Simulation summary

formula; symmetry; case; method; remark; result; lab value
AlScZr₂; Pmm2; -; HSE; doubtful: it includes the strain energy of another functional's geometry; formation enthalpy -0.17 eV per atom; -
Fr₆H₂BrCl₃; Cm; biaxial ε∥ = -3%, (100) plane; GGA-PBEsol; -; computed minimum direct band gap 2.593 eV; -
Co₂Ni₃Ag; P4/mmm; biaxial ε∥ = +1.5%, (001) plane; r²SCAN; -; volume 11.9 Å³ per atom; -
ordered In₀.₂₅Ga₀.₇₅P₀.₇₅Sb₀.₂₅; Pm; under +4.5% shear between [010] and [100]; BEEF-vdW; -; frequency of the lowest Γ-point optical mode (negative values denote imaginary frequencies) 47.03 cm^-1; -
ordered In₀.₈Al₀.₂P₀.₈Sb₀.₂; Imm2; uniaxially strained by +1.5% along [010]; GFN1-xTB (tight binding); -; "E_strain 1.029 meV/atom; stress along the uniaxial loading direction (positive for tension) 0.863 GPa"; -
V₃W₅; Im3̄m; -; vdW-DF2; -; computed band gap 0.00 eV; -
BaSr₂AlO; P4/mmm; keeping the BaSr₂InO lattice; SOGGA; -; density of states within about 0.2 eV of the Fermi energy 0.845 states/eV per atom; -
WPd6Zn; P4/mmm; -; PBEsol+DMFT; -; computed band gap 0.00 eV; -
Mg₂NBr; R3̄m; -; GGA-PBEsol; -; static εr 16.2; -
RbCrF₆; R3̄; -; PBEsol+DMFT; -; "maximum dynamically screened moment of a d shell in the paramagnetic state 0.997 μB; highest instantaneous on-site magnetic moment of the d electrons 1.662 μB"; -
BaRuGa₃; I4mm; -; AM05; doubtful: it includes the strain energy of another functional's geometry; formation enthalpy -0.22 eV per atom; -
SnBr₂ (stannous bromide); C2/m; uniaxially strained by -1.5% along [100]; HSE; -; computed band gap 2.44 eV; unstrained SnBr2 (Pnma): band gap = 3.4 eV (powder, 300 K, diffuse reflectance)
AgIn₃As₂Se₂; P4̄m2; -; r²SCAN; -; volume 28.3 Å³ per atom; -
In7AlSb8; F-43m; -; M06-HF; -; computed minimum direct band gap 4.900 eV; -
CaAgRhH₆; F4̄3m; uniaxially strained by -0.75% along [001]; PET-OMat-S (machine-learned potential); -; volume 9.7 Å³ per atom; -
CrFePt₂; I4̄m2; -; PET-OMat-S (machine-learned potential); -; frequency of the lowest Γ-point optical mode (negative values denote imaginary frequencies) 144.7 cm^-1; -
CoPt₃Al₄; R3; external pressure of 4.5 GPa; EAM (force field); without LO-TO splitting; maximum zone-center phonon frequency (no LO-TO splitting) 336 cm^-1; -
Ga₂BP₃; P3m1; biaxial ε∥ = -0.75%, (0001) plane; GGA-PBEsol; -; volume 16.9 Å³ per atom; -
CaPtAs; P6̄m2; -; vdW-DF2; -; volume 23.3 Å³ per atom; -
D022 VNi₃; I4/mmm; biaxial ε∥ = -1.5%, (001) plane; PET-OMAD-S (machine-learned potential); -; frequency of the lowest Γ-point optical mode (negative values denote imaginary frequencies) 211.1 cm^-1; -
Na₃Ag₂AuF₆; C2/m; -; r²SCAN; -; static εr 5.4; -
ordered AlP₀.₂₅As₀.₂₅Sb₀.₅; R3m; under +1.2% shear between [11̄00] and [112̄0]; optB86b-vdW; -; "E_strain 0.426 meV/atom; shear stress σs 0.442 GPa"; -
CdAlNO; Pmc21; -; DD-RSH-CAM; -; computed band gap 2.59 eV; -
Zr₂GeAsTe₂; P4̄m2; -; GGA-PBEsol; -; density of states within about 0.2 eV of the Fermi energy 0.312 states/eV per atom; -